[MACE-MPA-0 (machine-learned potential)] Pt2GeSi in Pmc21: polycrystalline shear modulus in the Voigt-Reuss-Hill approximation = 52.46 GPa, modulus of elasticity (Hill average) = 142.4 GPa, νH = 0.357, vL (polycrystal) = 4.304 km/s, S-wave velocity of the polycrystalline material = 2.027 km/s, θD from elastic constants = 269.8 K
[DFT-PBEsol] B-niobia in C2/c, #15: a-axis lattice constant = 12.79 Å, b lattice parameter = 4.887 Å, c-axis lattice parameter = 5.551 Å, calculated density = 5.254 g cm⁻³, average nearest-neighbor distance = 1.860 Å, cell angle beta (conventional cell) = 104.4 °; vs measured: a = 12.73 Å (crystal structure determination, on the paper's own axes), density = 5.29 g/cm³ (B, X-ray)
[SevenNet-0 (machine-learned potential)] tetragonal CsRbGe2Br6 in P4/mmm, #123: heat of formation = -1.21 eV atom⁻¹
[PBE+U] double perovskite FeMn2ReO6: maximum site-projected spin moment = 4.590 Bohr magnetons; vs measured: ordered moment = 4.86 μB (for Fe, 1.5 K, neutron powder diffraction)
[DFT-PBE] monoclinic Ti3MoSi4 in Pm, #6: mean atomic volume = 14.7 Å³/atom
[SevenNet-l3i5 (machine-learned potential)] In3AlO6 in R3, -2.4% uniaxial strain along [0001]: mean atomic volume = 11.8 Å³/atom
[DFT-PBEsol] orthorhombic Pb2STe in Pmm2, #25, -1.5% biaxial strain in the (100) plane: mean atomic volume = 30.0 Å³/atom
[DFT-PBE] monoclinic FeAs2P2 in C2/c, #15: heat of formation = -0.13 eV atom⁻¹